First-principles data

- RbTaSI4 (C2): HSE06 computed band gap 2.1 eV
- KNbO3 (Amm2), +3.38% shear strain between [001] and [100]: WC computed band gap 2.2 eV
- Cu2CaSnSe3S (Cm): PBEsol CBM effective mass 0.11 m_0
- KNa2P (Fm-3m): MN15 computed minimum direct band gap 2.714 eV
- SrPtSi3 (I4mm): r2SCAN elastic modulus C33 189.2 GPa, elastic modulus C44 67.94 GPa, Hill-averaged Poisson ratio 0.272, polycrystalline P-wave velocity 5.278 km s⁻¹, isotropic aggregate V_S 2.956 km s⁻¹, Debye temperature Θ_D from the average sound velocity 370.2 K; vs measured: Debye temperature = 343 K (polycrystal, calorimetric, low-temperature heat capacity)
- fluorite-type PtAl2 (Fm-3m), +1.2% uniaxial strain along [111]: rVV10+SOC DOS near E_F (about ±0.2 eV) 0.411 states/eV per atom, average v_F 9.183 10⁵ m/s, strain energy per atom 0.919 meV per atom, σ (uniaxial, tension positive) 1.391 GPa
- Mg2Pb2SnS5 (R3m): r2SCAN (remark: without LO-TO splitting) highest optical phonon frequency at Γ 325 cm⁻¹
- InGa4P4Sb (Cm): PBEsol CBM effective mass 0.07 m_0
- GeSiC2 (P-6m2), +1% uniaxial strain parallel to [11-20]: r2SCAN+D3(BJ) (remark: without LO-TO splitting) highest optical phonon frequency at Γ 928 cm⁻¹
- NbRhPtCu (I-4m2): SevenNet-0 (machine-learned potential) bulk modulus B 201 GPa
- GaAlBNAs2 (Cm): PET-MAD-S 1.6 (machine-learned potential) average volume per atom 16 Å³/atom
- Cd2Sn2AsSb3 (C2), +1.5% uniaxial strain parallel to [100]: PBEsol strain energy per atom 0.994 meV per atom, σ (uniaxial, tension positive) 0.629 GPa